Computed values

1. CdMgSSe (Pmm2): GGA-PBEsol calculated band gap 1.58 eV
2. BiVBaO6 (P312): MS1 calculated direct band gap 1.255 eV
3. lithium zinc antimonide (F-43m): AM05 lowest zone-center optical phonon frequency (negative if imaginary) 151.7 cm-1
4. Sn3SSe3Te2 (P3m1): r²SCAN+D3(BJ) E_f -0.32 eV per atom
5. AlAgNaF6 (C2): r²SCAN+SOC density of states N(E) averaged over approximately E_F ± 0.2 eV 0.629 states/eV per atom
6. gamma-GaSe (R3m), -2% uniaxial strain along [1-100]: DFT-LDA (remark: without LO-TO splitting) maximum zone-center phonon frequency (no LO-TO splitting) 316 cm-1 [expt.: unstrained GaSe (γ, R3m): highest zone-centre phonon 307.4 cm⁻¹ (single crystal, 298 K, A1 mode, Raman scattering)]
7. HgCu2SiSe4 (I-42m), -4.5% biaxial strain in the (001) plane: HSE lattice constant a 5.492 Å, c 11.66 Å, crystallographic density D_x 6.343 g/cc, average nearest-neighbor distance ⟨d_NN⟩ 2.359 Å, min. Se–1NN distance 2.284 Å, longest center-to-vertex distance in the Se coordination polyhedron 2.621 Å [expt.: unstrained HgCu2SiSe4 (wurtz-stannite, Pmn21): density 6.248 g/cm³ (300 K, X-ray)]
8. SnMgNa2Se4 (I-4), at 2 GPa: r²SCAN lattice constant a 6.929 Å, c 8.864 Å, crystallographic density D_x 3.940 g/cc, average nearest-neighbor distance ⟨d_NN⟩ 2.610 Å, min. Sn–1NN distance 2.519 Å, longest center-to-vertex distance in the Sn coordination polyhedron 2.519 Å
9. Hf2KN3 (P-3m1): PBE0-1/3 calculated band gap 4.12 eV
10. ZnAg3V2 (P4/mmm), on the lattice of V2Pt3Zn: r²SCAN+rVV10 density of states N(E) averaged over approximately E_F ± 0.2 eV 0.854 states/eV per atom
11. Sc3LuN2O3 (Cm): r²SCAN E_f -2.88 eV per atom
12. ordered Ta0.5Nb1.5Ni (Fmm2): BEEF-vdW calculated band gap 0.00 eV
13. CoTi4Si (I422): GAM E_f -0.47 eV per atom
14. CaCo2Si2 (I4/mmm), +1.2% biaxial strain in the (001) plane: r²SCAN lattice constant a 3.912 Å, c 9.793 Å, crystallographic density D_x 4.745 g/cc, average nearest-neighbor distance ⟨d_NN⟩ 2.422 Å, min. Si–1NN distance 2.262 Å, longest center-to-vertex distance in the Si coordination polyhedron 2.262 Å [expt.: unstrained CaCo2Si2 (I4/mmm): a = 3.916, c = 9.918 Å (X-ray diffraction)]
15. titanium nitride (P-6m2): HISS net spin moment 0.49 μB/atom
16. HfZn2O4 (Imma): HISS lowest zone-center optical phonon frequency (negative if imaginary) 49.92 cm-1
17. InSb (P4/nmm), on the lattice of InBi: rVV10 calculated band gap 0.00 eV [expt.: unstrained InSb (cubic, F-43m): band gap 0.18 eV (300 K)]
18. HgAg2Cl2Br2 (C2), +3.38% shear strain between [001] and [010]: evGW@r²SCAN calculated band gap 3.59 eV
19. Cu2Ni3La (Cmmm): MACE-MPA-0 (machine-learned potential) V/N 14.9 Å³ per atom
20. zinc tin phosphide (P-4m2), at 4 GPa: mBJ+SOC calculated band gap 1.30 eV [expt.: ZnSnP2 (chalcopyrite, I-42d) at ambient pressure: band gap 1.66 eV (at Γ)]
21. CuLa3Ge3 (Imm2), -3% biaxial strain in the (001) plane, other dimensions held: r²SCAN density of states N(E) averaged over approximately E_F ± 0.2 eV 0.724 states/eV per atom, total energy per atom referenced to zero strain 24.01 meV/atom, mean biaxial stress (tension positive) -5.447 GPa
22. GaSnCsF6 (P1): SG4 effective mass of electrons 0.95 m_0
23. chalcopyrite silver indium sulfide (I-42d): HSE V/N 24.8 Å³ per atom [expt.: volume 24.16 Å³/atom (diffraction)]
24. AlFeCo2 (Fm-3m), +0.75% uniaxial strain along [111]: r²SCAN density of states N(E) averaged over approximately E_F ± 0.2 eV 0.293 states/eV per atom, Fermi-surface average of v_F 5.835 10⁵ m/s, spin polarisation near the Fermi level 28.18 %, maximum local spin moment 2.949 μB, total energy per atom referenced to zero strain 0.731 meV/atom, uniaxial stress (tension positive) 2.725 GPa [expt.: CoFe0.5Al0.5 (Pm-3m): ordered moment 2.68 μB (film, 10 nm, for Fe, 300 K, XMCD sum rules)]
25. Bi4O7 (P-1), -3% biaxial strain in the (100) plane: GGA-PBEsol lowest zone-center optical phonon frequency (negative if imaginary) 53.24 cm-1
26. AgAuCdGeTe4 (I-4): PET-MAD-S 1.6 (machine-learned potential) E_f -0.19 eV per atom
27. Mn3Sc2HfGe3 (Amm2): GGA-PBEsol net spin moment 0.69 μB/atom
28. VHfCN (Pmn21): GGA-PBEsol V/N 10.7 Å³ per atom
29. ordered Sn0.5Si0.5O2 (Cmmm), +2% uniaxial strain along [001], other dimensions held: rigid-ion Morse (force field) total energy per atom referenced to zero strain 5.379 meV/atom, uniaxial stress (tension positive) 8.325 GPa
30. Mo2HfC2N (P3m1): PET-OMat-S (machine-learned potential) lowest zone-center optical phonon frequency (negative if imaginary) 82.48 cm-1
31. MoWTaTi (Pmmm): r²SCAN ρ(300 K) 15.6 μΩ-cm
32. Hf3SSe5 (P31m): r²SCAN+D3(BJ) directionally averaged hole effective mass (harmonic mean) 0.347 m_0, highest zone-center phonon frequency of the computed cell 293.0 cm-1